formula; space group; system; method; remark; result; measured
CuFeSi; Cmcm, No. 63; -; DFT-PBEsol; -; ΔHf -0.2 eV per atom; -
WScMg2O6; R3, No. 146; R3 order with 100% unlike pairs; DFT-PBEsol; -; density of electronic states g(E) within roughly 0.4 eV on either side of the Fermi level 0.541 states/eV per atom; -
Sn2Cu2Y; P4/nmm, No. 129; +1% biaxial strain in the (001) plane; DFT (LDA); doubtful; density of electronic states g(E) within roughly 0.2 eV on either side of the Fermi level 0.320 states/eV per atom; -
Sc2Sr3BaO6; C2, No. 5; -; SevenNet-l3i5 (machine-learned potential); -; ΔHf -2.6 eV per atom; -
Ir6WTa; P-6m2, No. 187; -; DFT-PBEsol; -; density of electronic states g(E) within roughly 0.2 eV on either side of the Fermi level 0.466 states/eV per atom; -
Hg2LiMg3; P4/mmm, No. 123; -; r2SCAN+D3(BJ); -; density of electronic states g(E) within roughly 0.2 eV on either side of the Fermi level 0.239 states/eV per atom; -
beta-acetonitrile (C2H3N); Cmc21, No. 36; at 3 GPa; PBEsol+D3(BJ); -; harmonic mean of the directional hole effective masses 1.206 m_0; -
Fe5PdB2; Immm, No. 71; spins ferromagnetic; DFT-PBEsol; -; "density of electronic states g(E) within roughly 0.4 eV on either side of the Fermi level 0.810 states/eV per atom; DOS spin polarization near EF -30.21 %; max. atomic spin moment ms 2.307 Bohr magnetons"; -
MoNb2Si2; P4/mbm, No. 127; -; PET-OMat-S (machine-learned potential); -; bulk modulus K 200 GPa; -
TaSiP; P4/nmm, No. 129; -; GAM; -; ΔHf -0.6 eV per atom; -
Ar; Im-3m, No. 229; at 2 GPa; DD-RSH-CAM; -; computed band-gap energy 14.5 eV; Ar (fcc, Fm-3m) at ambient pressure: band gap 14.19 eV
NiCu3Ti12; I4/mmm, No. 139; -; DFT-HSE06; -; ΔHf -0.1 eV per atom; -
HgCd2Mg3Se6; P3m1, No. 156; -; DFT-r2SCAN; -; harmonic mean of the directional hole effective masses 0.373 m_0; -
Cu3Ni3Cd2; Pmmm; on the lattice of Pt3Ni3Cd2; DFT-PBEsol; -; elastic Debye temperature θD 293.6 K; -
CdZnSe2; Pna21; -; DFT-HSE06; -; computed minimum vertical band gap 1.916 eV; CdZnSe2 (alloy, F-43m): band gap 2.1 eV (experimental value quoted from Adachi's 2009 compilation)
Y3SiN; Cmcm, No. 63; -1% biaxial strain in the (001) plane; DFT-r2SCAN; -; "lattice parameter a 3.680 Å; lattice parameter b 12.07 Å; lattice constant c 9.328 Å; volumetric mass density 4.952 g cm⁻³; average nearest-neighbor distance ⟨dNN⟩ 2.537 Å; shortest bond length from Y to its first coordination sphere 2.433 Å"; -
CuCo2Al3; I4/mmm; +6.75% shear strain between [100] and [001]; DFT-HSE06; -; computed band-gap energy 0.0 eV; -
MnPdY; Pmma, No. 51; -; DFT-r2SCAN; "not the ground state; doubtful; without LO-TO splitting"; highest phonon wavenumber at q = 0 (without LO–TO splitting) 405 cm⁻¹; -
GaPtU; P-62m, No. 189; -; SevenNet-l3i5 (machine-learned potential); -; wavenumber of the lowest-lying optical phonon at the Brillouin zone centre (negative if imaginary) 47.65 cm⁻¹; -
SnGeSi6; I-4; +2.4% biaxial strain in the (100) plane, other dimensions held; TASK; -; harmonic mean of the directional hole effective masses 0.171 m_0; -
Pb2BO3Br; P321; -; DFT-r2SCAN; -; computed band-gap energy 3.7 eV; band gap 3.33 eV (UV absorption edge)
CuPdCo4; P-6, No. 174; -; DFT-r2SCAN; -; volume per atom 12 Å^3/atom; -
AlNiTi; P63/mmc, No. 194; on the lattice of TiPdAl; DFT-PBEsol; -; "c33 150.4 GPa; c44 20.52 GPa; max. atomic spin moment ms 0.000 Bohr magnetons; Poisson's ratio (Voigt–Reuss–Hill average) 0.328; longitudinal acoustic velocity (polycrystalline average) 5.353 km s⁻¹; isotropic aggregate VS 2.711 km s⁻¹"; -
CrCdKBr6; P312, No. 149; +1% biaxial strain in the (0001) plane; SCAN; -; computed band-gap energy 2.5 eV; -